DFT results

[ωB97M-V//ωB97X-D3(BJ)] gas-phase reaction e + AlBrI2 → AlI2 + Br⁺ + 2e (remark: not checked against measurements): thermochemical threshold E_th(0 K) = 15.81 eV
[r²SCAN on r²SCAN+rVV10 geometries] amorphous Si2N2O with 1.7 NH2, 3.4 OH and 3.4 NH per nm², C atom (in C5HF6O2, which has no bond to the surface; bonded to O and 2 C; one of 2 alike) of reacted hexafluoroacetylacetone (enol) (split into C5HF6O2 (with no bond to the surface) and H (on N)), coverage 0.85 per nm² (remark: one small patch, and a learned potential made the glass; the surface is metastable, as it has a lower form; other products may be lower): Bader atomic charge q(C) in the electronic ground state = 0.86 e, Q_Bader of C (final state, incl. core-hole charge) = -0.28 e, number of electrons gained by the adsorbate on core-hole formation from Bader analysis, which overestimates the charge transfer = 0.09
[PBE0-D3(BJ)//ωB97X-D3(BJ)] gaseous Zr(OH)2, name: dihydroxozirconium (remark: not checked against measurements; a ground state's spin is unsure; not a one-electron transition, so may not be a spectrum's first strong band): vertical ionisation energy (VIE) = 6.47 eV
[r²SCAN+rVV10] bare W(110), reaction Ru(tmm)(CO)3 → Ru(tmm)(CO)2* + CO* (Ru(tmm)(CO)3 = tricarbonyl(trimethylenemethane)ruthenium) at a full inhibitor layer of butanethiol (bound by BuSH → C4H9* + S* + ½ H2; 2.7 per nm²), 1.48 nm² cell (remark: the inhibitors move aside, over an unknown barrier): Bader net atomic charge of the reacting W at the saddle point = 0.49 e, Bader net atomic charge of the reacting Ru at the saddle point = 0.82 e, Bader net atomic charge of the reacting C at the saddle point = 0.20 e
[PBE0-D3(BJ)/SMD//B3LYP-D4] splitting of the silicon–bromine bond of SiH(SiH3)2–Br (a cluster mimicking silicon etched with a halogen) by HF2⁻ in water, 3 additional explicit water molecules, 1 M etchant, associative mechanism (remark: this method missed its lab check): ΔG of the reactant complex vs. separated reactants (25 °C) = 27.1 kJ/mol, Gibbs energy of the addition intermediate at 25 °C measured from the isolated reactants = -7.0 kJ/mol, free energy of the second transition state (Si–Br bond breaking) relative to the isolated reactants at 25 °C = 58.4 kJ/mol, ΔG of the product complex vs. separated reactants (25 °C) = -30.5 kJ/mol
[DFT-PBEsol] TaGa3 in I4/mmm: lattice constant a = 3.777 Å, unit cell dimension c = 8.636 Å [measured: a = 3.79, c = 8.94 Å (diffraction)]
[ωB97M-V/SMD//B3LYP-D4 with no outer waters] aqueous [Ag(NO3)(H2O)3], distorted tetrahedral, singlet, ligand bound by 1 O; ligand, in any protonation state: nitrate: intrinsic atomic orbital (IAO) charge of the Ag atom = 0.77 e, net charge on the NO3 ligand from IAO population analysis = -0.89 e, average IAO charge per water ligand = 0.04 e, IAO partial charge of the most positively charged hydrogen atom = 0.426 e
[binary-encounter-Bethe (BEB) theory on Hartree-Fock orbitals with an ωB97M-V threshold] gaseous CH4, name: methane (remark: not checked against measurements): electron energy at the ionization cross section maximum = 73 eV
[LC-ωPBE-D3(BJ)/SMD//B3LYP-D4] hydrolytic cleavage of the silicon–oxygen bond of the SiO2 model compound Si(OSiH3)2(OCH3)-OSiH3 by H3O⁺ in aqueous acid, 3 additional explicit water molecules, 1 M etchant, associative mechanism (remark: this method missed its lab check; probably too high, as the hydronium must stay beside the bond): ΔG of the reactant complex vs. separated reactants (25 °C) = 33.9 kJ/mol, Gibbs energy change at 25 °C on going from the separated reactants to transition state 1 (Si-O formation accompanied by 2 H transfers) = 87.3 kJ/mol, Gibbs energy change from the separated reactants to the first intermediate (adduct) at 25 °C = 84.7 kJ/mol, ΔG(IM2) relative to isolated reactants (adduct, T = 25 °C) = 80.5 kJ/mol, free energy of the second transition state (Si–O bond breaking) relative to the isolated reactants at 25 °C = 84.4 kJ/mol, ΔG of the product complex vs. separated reactants (25 °C) = 51.1 kJ/mol
[r²SCAN+rVV10] a single Mo adatom on two layers of pseudomorphic Ru on Rh(111) (remark: not checked against measurements; the slab's magnetism may be an artefact; the added element's arrangement is assumed): activation energy for adatom hopping along the easiest direction = 0.632 eV
[r²SCAN+rVV10] a single W adatom on Ru(0001) with a quarter monolayer of C (remark: the adatom is metastable, as it's lower once it enters or rearranges the surface; the added element's arrangement is assumed): adatom–C bond length (shortest) at the most stable site = 1.95 Å, perpendicular height over the clean surface's highest atom, in the most favorable site = 0.96 Å, Bader charge in the most favourable adsorption site = 1.13 e, absolute Hirshfeld spin moment of the adatom at its most stable site = 0.00 μ_B
[optB88-vdW//rev-vdW-DF2] cleavage of hydrogen from surface-bound CH3NH, with CH3N and H both staying adsorbed, on Al3Ta(110) terminated by aluminum (remark: the same calculation in rev-vdW-DF2 missed its lab check): activation energy from the adsorbed reactant = 1.44 eV
[r²SCAN+rVV10] ZrO2 (T phase, P42/nmc symmetry), coherent with the (001) plane of the polar phase at 0% biaxial strain, in its own most stable orientation (remark: not checked against measurements): pseudocubic lattice parameter, shortest axis = 5.061 Å, median of the three pseudocubic lattice parameters = 5.078 Å, length of the longest pseudocubic cell edge = 5.271 Å
[ωB97M-V without VV10//ωB97X-D3(BJ)] gaseous Al(CF3)Cl2, name: dichloro(trifluoromethyl)aluminium: net dipole moment = 1.33 D
[DFT-r2SCAN] indium gallium zinc oxide in #10, Ag replacing Ga, cation-ordered supercell, global-minimum configuration found per charge state (remark: not checked against measurements): relaxation volume in charge state 0 = 7.1 Å3, dE_f/dε for biaxial strain in the (001) plane, tension positive, q = 0 = -153 meV/%, ∂E_form/∂ε for [100] uniaxial loading with free lateral relaxation, tensile strain positive, charge 0 = -41 meV/%
[HSE06 on r²SCAN+rVV10 geometries] zinc-blende Al0.67Sc0.33N doped with 18.8% Be on the cation sublattice and compensated by 6.25% vacancies on the N sublattice, zero stress, one Al23Sc16Be9N45 special quasirandom structure (SQS) (remark: this method missed its lab check): computed band gap (counting any defect levels) = 2.82 eV
[ωB97M-V/SMD//B3LYP-D4] second transition state in the aqueous cleavage of the Si-N bond of SiH(OH)2-NHSiH3 (a cluster model of silicon nitride) by HF with H3O⁺, 3 further explicit waters, etchant at 1 mol/L, its parts already together, associative path; at this point: Si-N breaks: WBI(Si–N_leaving) = 0.05, intrinsic atomic orbital partial charge on the central silicon atom = 1.73 e, IAO partial charge of the leaving nitrogen atom = -1.02 e
[DD-PBE0 on HSE06 geometries] wurtzite GaN in P63mc, Mn on Ga's site, charge 0, spin 2, about C3v symmetry, nucleus: Ga with 4 N at 1.95 to 1.96 Å, 3.17 Å from the atom with the most spin, mean of 3 alike (remark: the isotropic part lacks core polarization): isotropic hyperfine parameter a(⁶⁹Ga) = 6.93 MHz, b(⁶⁹Ga) (axial hf term, A∥ = a + 2b) = 0.56 MHz
[TASK on r²SCAN+rVV10 geometries] short-circuited RuO2(100)/AlN(0001)/RuO2(100) capacitor with a wurtzite film and O-terminated electrodes, rutile RuO2 strained onto a monodomain film 8 cation planes thick (remark: not checked against measurements; an electrode reconstructed; an interface reacted): E_z in the film (+z along the out-of-plane polarization) = -9.5 MV/cm
[HISS] regular Si-Si bond with added F near the interface of SiO2 on Si(001), z = 0.2 Å into amorphous SiO2, with z = 0 at interface 2 (remark: one site in one model; shallow levels aren't counted; the passivant doesn't stay bonded at the defect): stable charge state q for E_F = E_V (Si) = 1 e, stable charge state with the Fermi level at the conduction band minimum of Si = -1 e
[PBEsol ΔSCF on r²SCAN+rVV10 geometries] clean (100) surface of MgO, surface Mg atom (bonded to 5 O; 2.2 Å below the adsorbate-free surface's top heavy atom) beside intact adsorbed ZrCl4, surface concentration Γ = 0.71 nm⁻² (remark: its lab check passed, but had no case like this; a bond of the surface opens): E_B(Mg 2p3/2) − E_B(substrate Mg 2p3/2) = 0.46 eV
[DFT-r2SCAN] Li2AuGa in F-43m, r2SCAN structure: average Fermi velocity = 11.3 ×10⁵ m/s
[r²SCAN+rVV10] bare TaC(100): electron work function = 3.59 eV
[optB88-vdW//r²SCAN+rVV10] a-Si3N4 with an areal density of 4.3 per nm² for NH2 and 4.3 per nm² for NH, reaction Mo(CO)6 → MoC6O6(NH2)* (in which the surface's Si-N bond parts, with what it took from the surface in brackets) at a full inhibitor layer of acetylacetone (enol) (bound by Hacac + NH2* → C5H7O2* + NH3; 3.4 per nm²), 1.16 nm² surface unit cell (remark: not checked against measurements; from a constrained structure, not a true saddle; its edge-sharing tetrahedra may be unusually reactive; one patch of a glass that a learned potential made; the slab has a lower form): energy of the transition state with respect to the separated reactants = 3.83 eV, ΔE‡ (from the adsorbed state) = 4.45 eV, transition-state destabilization by the inhibitor (positive if raised), inhibited minus uninhibited surface at their respective best sites = 2.92 eV